crystal, symmetry, case, method, remark, result, observed
Rh4AgCu intermetallic, Amm2, -, SOGGA, -, density of states within about 0.2 eV of the Fermi level 1.727 states/eV per atom, -
Au7Al intermetallic, Fm-3m, -, r2SCAN, -, density of states within about 0.2 eV of the Fermi level 0.267 states/eV per atom, -
InAlTeO2, Cm, -, HSE06+D3(BJ), -, density of states within about 0.2 eV of the Fermi level 0.091 states/eV per atom, -
YAg4Ga, Cmmm, -, HSE06, -, density of states within about 0.2 eV of the Fermi level 0.339 states/eV per atom, -
RuGaO3, R-3, on the lattice of RuAlO3, r2SCAN, -, density of states within about 0.2 eV of the Fermi level 0.301 states/eV per atom; spin polarisation near the Fermi level -99.98 %; largest spin moment on one atom 0.873 μB, -
scandium platinum silicide (ScPt2Si2), I4/mmm, at the lattice parameters of TbPt2Si2, LDA, -, density of states within about 0.2 eV of the Fermi level 0.673 states/eV per atom, -
Zr8Rh intermetallic, I4/mmm, -, r2SCAN, doubtful, density of states within about 0.2 eV of the Fermi level 1.339 states/eV per atom, -
V5CuOs4, P4/mmm, on the lattice of V5CuFe4, LDA (VWN), -, density of states within about 0.2 eV of the Fermi level 1.148 states/eV per atom, -
Fe2IrRh3Pt3, Cm, +1.5% biaxial strain in the (010) plane, HSE06, not the ground state, density of states within about 0.2 eV of the Fermi level 0.558 states/eV per atom; spin polarisation near the Fermi level -10.46 %; largest spin moment on one atom 3.643 μB, -
titanium carbide (Ti2C), P-3m1, -, TPSS, -, density of states within about 0.2 eV of the Fermi level 0.789 states/eV per atom; mean Fermi velocity 2.443 10⁵ m/s, -
VPtGa intermetallic, P6_3/mmc, -, r2SCAN, not the ground state; doubtful, density of states within about 0.2 eV of the Fermi level 1.052 states/eV per atom; shear modulus (Hill average) 55.12 GPa; Young's modulus (Hill average) 151.6 GPa; elastic constant C11 334.9 GPa; elastic constant C12 188.3 GPa; elastic constant C13 123.3 GPa, -
1T-TiSe2, -, at 0.5 GPa, r²SCAN+D3(BJ), -, density of states within about 0.2 eV of the Fermi level 0.235 states/eV per atom; mean Fermi velocity 3.329 10⁵ m/s; shear modulus (Hill average) 28.27 GPa; Young's modulus (Hill average) 69.18 GPa; elastic constant C11 124.3 GPa; elastic constant C12 28.40 GPa, "TiSe2 (P-3m1) at ambient pressure: C11 120 GPa, C12 42 GPa"
LiTmNiSn intermetallic, F-43m, -, PBEsol+SOC, -, "density of states within about 0.2 eV of the Fermi level 2.462 states/eV per atom; largest spin moment on one atom 1.309 μB; largest orbital moment on one atom, in size 2.433 μB", -
gold fluoride (AuF2), Cmce, -, rMGGAC, "doubtful: a missing or small moment may come from starting with too little spin, or none", density of states within about 0.2 eV of the Fermi level 0.441 states/eV per atom, -
PtTeSe, Pmn21, -, SCAN+rVV10, -, density of states within about 0.2 eV of the Fermi level 0.538 states/eV per atom, -
D022 NbPd3, I4/mmm, (001) in-plane biaxial strain of +1.2%, PBEsol, -, "density of states within about 0.2 eV of the Fermi level 0.480 states/eV per atom; mean Fermi velocity 4.478 10⁵ m/s; energy relative to the unstrained cell 3.977 meV/atom; mean in-plane stress, positive in tension 3.582 GPa", -